DFT results

Crystal  Space group  Case  Functional  Remark  Magnetic moment [μ_B/atom]  experiment
HfCo2Sn  P42/mmc  spins ferromagnetic  GGA-PBEsol  doubtful  0.30  HfCo2Sn (Fm-3m): saturation moment per atom = 0.3925 μB
FePdSb  P4/nmm, #129  -  r2SCAN+SOC  -  0.95  -
full-Heusler ZrCo2Ga  Fm-3m  +2% biaxial strain in the (001) plane, other dimensions held  GGA-PBEsol  -  0.25  -
VF4  P2_1/c, #14  spins alternating (001) planes  r²SCAN  -  0.00  -
UCu2Si2  P4/nmm  +3% biaxial strain in the (100) plane, other dimensions held  HSE  -  0.43  unstrained UCu2Si2 (I4/mmm): saturation moment per atom = 0.35 μB (single crystal, 2 K, magnetisation)
RuCo  Pmma, #51  -  r²SCAN  -  0.75  -
L12 UTl3  -  -  GGA-PBEsol  -  0.00  -
L10 NiMn  P4/mmm  on the lattice of RuMn  MVS  -  0.00  -